First-principles data

Formula, Space group, Case, Theory, Result, experiment
spinel HgCr2Se4, -, -, LDA, vL 4.07 km/s; transverse sound velocity vt 1.89 km/s; θD 229 K, "Debye temperature 540 K (spinel, high temperature range)"
β-NiAl, -, -, vdW-DF3-opt2, C33 216 GPa; C44 118 GPa; C66 118 GPa, "C44 112 GPa (B2, single crystal, 298 K)"
CsMnBr3, P6_3/mmc, -, SCAN, bulk modulus B0 16 GPa, -
Mo2C, Pbcn, -, vdW-DF3-opt2, atomic volume 12.4 Å^3/atom, -
FeB-type LaSi, -, -, optB86b-vdW, lattice constant a 8.429 angstrom; b-axis length 3.988 angstrom; lattice parameter c 6.009 angstrom, "a = 8.392, b = 3.999, c = 6.062 Å (X-ray diffraction, on the paper's own axes)"
CaC2-type BaC2, -, -, "MACE-MPA-0 (a learned potential that was trained on PBE), at its own relaxed structure and not DFT's", atomic volume 22.9 Å^3/atom, -
chrysoberyl (BeAl2O4), -, based on the r2SCAN crystal structure, HISS, calculated direct gap Eg^dir 9.63 eV, "band gap 9.0 eV (single crystal, 300 K, estimate from VUV reflection and luminescence excitation spectra)"
V2C, Pbcn, -, PBE0, θD 752 K, "VC0.5 (alloy, orthorhombic, Pbcn): Debye temperature 490 K (calorimetric)"